| Formula | Symmetry | Case | Method | Remark | Result | experimental value |
|---|---|---|---|---|---|---|
| lithium dichromate | #2 | - | r2SCAN+rVV10 | - | energy above competing phases 16 meV/atom | - |
| Hf3SiO8 | P-43m | (310) surface | r2SCAN+rVV10 | - | surface energy 1.93 J/m2 | - |
| β-gallium(III) selenide | #9 | - | DFT-HSE06 | - | volume 25.5 Å³/atom | volume = 24.56 Å³/atom (diffraction) |
| intermetallic NiRh2Pt2 | #139 | - | DFT-r2SCAN | - | bulk modulus 257 GPa | - |
| Cu3Si4O10(OH)2 | #2 | - | r2SCAN+U+rVV10 | the magnetic order is undecided | largest atomic moment 0.75 μB; magnetisation 0.05 T; lead of parallel spins over the best other order -3 meV per magnetic atom | - |
| lead hafnate | #148 | neutral vacancy on the O sublattice | DFT-r2SCAN | - | change of the net moment by a vacancy 0.00 μB | - |
| GaTeCl | #58 | Zn-on-Ga substitution | r2SCAN+rVV10 | - | room-temperature width of the acceptor's emission band 0.52 eV | - |
| Ce3Co11B4 | P6/mmm | - | DFT-r2SCAN | - | energy of formation -0.27 eV/atom | - |
| La2Hf3N6 (lanthanum hafnium nitride) | #12 | (10-1) face | DFT-r2SCAN | - | ionization energy 3.43 eV | - |
| CmC2 | Cmcm | - | DFT-r2SCAN | - | volume 13.0 Å³/atom | - |
| Na3Zn2AuO3 (sodium zinc gold oxide) | #189 | - | r2SCAN+rVV10 | - | energy of formation -0.79 eV/atom | - |
| rock-salt SrO | Fm-3m | gap: HSE06 | the Bethe-Salpeter equation (on r2SCAN's bands) | - | binding energy of the lowest singlet exciton by the Bethe-Salpeter equation 0.521 eV; height of the first bright exciton above the lowest singlet 7 meV; separation of the lowest singlet from the first that isn't dark 7 meV; total oscillator strength of the first bright exciton 4.57 per nm³; best-polarised oscillator strength of the first bright exciton 4.6 per nm³; height of the lowest singlet exciton above the lowest triplet 45.9 meV | - |
| L10 Ni2FeGa | I4/mmm | - | DFT-r2SCAN | - | density 8.66 g/cm³; energy above competing phases 24 meV/atom; cohesive energy 4.43 eV/atom; states at Fermi level 1.06 per eV per atom | - |
| BaNiPtInGe | #129 | - | DFT-r2SCAN | - | density 9.02 g/cm³; energy above competing phases 87 meV/atom; cohesive energy 4.35 eV/atom; states at Fermi level 0.60 per eV per atom | - |
| Sc3AlO6 | R3 | - | DFT-r2SCAN | - | energy of formation -3.65 eV/atom | - |
| W4CoNiB4 (tungsten cobalt nickel boride) | #47 | - | DFT-r2SCAN | - | shear modulus 221 GPa; Young's modulus 549 GPa | - |